Volume, by material and method

C3H5Cl5NNb (Pna21): experiment: 18.20 Å³/atom (293 K, diffraction) | calculated: r2SCAN+D3(BJ) 17.16 Å³/atom; rVV10 16.87 Å³/atom; r2SCAN+rVV10 16.92 Å³/atom
C6H12O8·H2O (C2/c): experiment: 8.22 Å³/atom (100 K, diffraction) | calculated: r2SCAN+rVV10 7.79 Å³/atom
C4H11AuBIN2 (P-1): experiment: 11.97 Å³/atom (120 K, diffraction) | calculated: r2SCAN+rVV10 11.38 Å³/atom
Ba2CaMoO6 (Fm-3m): experiment: 14.71 Å³/atom (diffraction) | calculated: DFT (PBE) 15.11 Å³/atom; r2SCAN meta-GGA 14.77 Å³/atom; DFT-LDA 14.14 Å³/atom